At the GGA-PBEsol level, MgV2O6 (C2/m) (remark: without LO-TO splitting) shows a highest-frequency Γ mode without LO–TO splitting of 1002 1/cm. Measurements on it find a highest zone-centre phonon of 925 cm⁻¹ (powder, Raman).